DFT results

Compound  Symmetry  System  Theory  Remark  Result  expt.
CdSnP2 chalcopyrite  -  -  revPBE+D3  -  longitudinal sound velocity 4.56 km s⁻¹; transverse sound velocity 2.38 km s⁻¹; Debye temperature 268 K  Debye temperature = 264 K (chalcopyrite)
rock salt SrS  -  -  PBE+D3  without LO-TO splitting  highest-frequency Γ mode without LO–TO splitting 187 cm⁻¹  zone-centre TO phonon = 194 cm⁻¹ (NaCl type)
orthorhombic Ba2InSbSe5  Cmc2_1  -  vdW-DF3-opt2  -  formation enthalpy -1.2 eV per atom  -
zinc blende ZnS  F-43m  -  r²SCANh  -  static k value 8  static permittivity = 8.5 (zincblende)
rutile (TiO2)  -  -  HSE06+D3  -  lattice parameter a 4.546 Å; lattice parameter c 2.932 Å  a = 4.59 Å (tP6)
orthorhombic Cs2CdGe3S8  P2_12_12_1  -  DFT (LDA)  -  lattice parameter a 7.284 Å; cell parameter along the b axis 11.825 Å; lattice parameter c 16.821 Å  a = 7.419, b = 12.51, c = 17.084 Å (293 K, diffraction, on the paper's own axes)
alamosite (PbSiO3)  -  -  r²SCAN+rVV10  -  lattice parameter a 11.153 Å; cell parameter along the b axis 7.001 Å; lattice parameter c 12.904 Å; interaxial angle β 119.65 deg  a = 11.195, b = 7.037 Å (single crystal, single-crystal X-ray diffraction, on the paper's own axes)
PbCu2O2  C2/c  on the r2SCAN structure  HSE06 with spin-orbit coupling  -  calculated band-gap energy 1.5 eV  band gap = 1.7 eV (powder, optical measurement)
orthorhombic WTe2  Pmn2_1  -  OFR2  the same as without the splitting, since it is a metal in OFR2  highest Γ-point phonon frequency including LO-TO splitting 238 cm⁻¹  -
Sr3Cr2O8  R-3m  -  BLYP  -  V/N 15 Å3/atom  volume = 13.89 Å³/atom (diffraction)
spinel HgCr2S4  -  -  BLYP  -  calculated band-gap energy 0.0 eV  optical gap = 1.4 eV (spinel, 298 K)
orthorhombic SnSe  Pnma  -  MS2, Reuss's bound, as under hydrostatic pressure  -  K_0 33 GPa  bulk modulus = 31 GPa (isothermal)
chalcopyrite CdGeP2  I-42d  -  r²SCAN+D4  -  formation enthalpy -0.2 eV per atom  formation enthalpy = -97.2 kJ/mol
orthorhombic Sr(N3)2  Fddd  -  r²SCAN+rVV10  -  lattice parameter a 6.080 Å; cell parameter along the b axis 11.550 Å; lattice parameter c 11.612 Å  a = 6.12, b = 11.546, c = 11.826 Å (single crystal, single-crystal X-ray diffraction, on the paper's own axes)
cubic Eu3S4  I-43d  -  HSEsol  -  Eu spin magnetic moment m_s 6.37 Bohr magnetons  -
Pd(IO3)2  Pbca  -  HSE06+D3  -  lattice parameter a 5.750 Å; cell parameter along the b axis 5.978 Å; lattice parameter c 15.048 Å  a = 5.839, b = 6.037, c = 15.071 Å (293 K, diffraction, on the paper's own axes)
WB4  P63/mmc  -  DFT (r2SCAN)  -  lattice parameter a 2.951 Å; lattice parameter c 10.953 Å  -
orthorhombic SbF3  Ama2  -  vdW-DF3-opt2  -  formation enthalpy -2.4 eV per atom  formation enthalpy = -2.36 eV/atom (298 K)
magnetoplumbite-type BaFe12O19  -  -  PBE+U  the highest polar mode's  ν_TO(Γ) 638 cm⁻¹  -
tetragonal γ-LiAlO2  -  -  SCAN  -  calculated band-gap energy 5.5 eV  -
NaCl-type LiI  -  -  MS2  -  formation enthalpy -1.3 eV per atom  formation enthalpy = -64.6 kcal/mol (NaCl type, 298 K)
cubic BaZrO3  Pm-3m  -  revPBE+D3  -  lattice parameter a 4.206 Å  a = 4.193 Å (cubic perovskite)
Bi12TiO20  I23  -  HSE06, corrected for spin-orbit coupling  -  formation enthalpy -1.2 eV per atom  -
hcp Tb  P6_3/mmc  -  AM05  -  C33 86.0 GPa; C44 22.5 GPa; C66 25.8 GPa  C33 = 74.39 GPa (α, close-packed hexagonal, single crystal, 300 K), C44 = 21.75 GPa (α, close-packed hexagonal, single crystal, 300 K)